| Crystal | Space group | System | Theory | Remark | Calculated band gap [eV] | expt. |
|---|---|---|---|---|---|---|
| GeTe | - | sheet | HSE | - | 0.88 | - |
| 4H-SiC | - | +2.4% shear strain between [11-20] and [1-100] | GW (G0W0@PBE) | - | 2.87 | unstrained SiC (4H, P63mc): band gap 3.23 eV (300 K) |
| Ni3Cu3Sn2 | Pm | +2% uniaxial strain along [100] | rev-vdW-DF2 | - | 0.00 | - |
| WMo3Si8 | C2/m | -1.6% biaxial strain in the (001) plane | r²SCAN | - | 0.00 | - |
| GaAlAsP | Pm | -4.5% uniaxial strain along [010] | optB88-vdW | - | 0.85 | - |
| InAl2P3 | I-4m2 | - | PBE0@PBE | - | 2.88 | - |
| InGaO3 II | - | +3% uniaxial strain along [0001], other dimensions held | GGA-PBE | - | 0.97 | unstrained InGaO3 (β-Ga2O3 type, C2/m): band gap 3.3 eV (approximate) |
| Lu2ZnS4 | Fd-3m | on the lattice of Lu2CdS4 | HSE06@PBE | - | 1.82 | unstrained Lu2ZnS4 (olivine type, Pnma): band gap 3.7 eV |
| BaAl2HfO6 | Imm2 | on the lattice of SrAl2HfO6 | HSE06@PBE | - | 5.69 | - |
| L12 Ni3Fe | - | - | optB88-vdW | - | 0.00 | - |
| fresnoite (Ba2TiSi2O8) | - | +4.5% biaxial strain in the (001) plane, other dimensions held | r²SCAN | - | 3.85 | - |
| ordered Ge0.1Si0.9 | Imm2 | +6.75% shear strain between [100] and [001] | GGA-PBEsol | - | 0.00 | - |
| SnZnO2 | Pm | at 6 GPa | HSE | doubtful: so small a gap may close between the k-points | 0.09 | - |
| SbF3 | Fm-3m | - | GW (G0W0@PBE) | - | 4.90 | SbF3 (Ama2): optical gap 4.3 eV (UV-vis-NIR absorption edge) |
| ZrGeO4 | Cmmm | - | GW (G0W0@PBE) | - | 2.62 | - |
| Ti2HfMoC4 | C2/m | +1.2% uniaxial strain along [010] | DFT-LDA | - | 0.00 | - |
| B2 ZnEr | Pm-3m | - | GGA-PBE | - | 0.00 | - |
| KH2PO3S | Cm | -0.5% biaxial strain in the (010) plane | DFT-LDA | - | 4.43 | - |
| YTaBr7Cl | P1 | +2.4% biaxial strain in the (100) plane, other dimensions held | DFT-LDA | - | 1.36 | - |
| Pb2HfTiO6 | P4mm | at 20 GPa | HSE | - | 2.95 | - |
| Nb2Mo3 | C2/m | +1% uniaxial strain along [100] | r²SCAN | - | 0.00 | - |
| Na3NbO8 | I-42m | +2% biaxial strain in the (001) plane, other dimensions held | HSE06@PBE | - | 5.09 | - |
| SnO | Cmc2_1 | - | DFT-LDA | doubtful: it relaxed to a cell whose proportions differ from the given one's by over 8% | 1.06 | SnO (P4/nmm): band gap 0.7 eV (indirect, approximate) |
| WS2 | P6_3/mmc | - | GW (G0W0@PBE) | doubtful: the step to a band edge, which was taken from another method's bands, may not hold here | 1.34 | band gap 1.35 eV (2H, single crystal, 300 K, indirect, optical absorption) |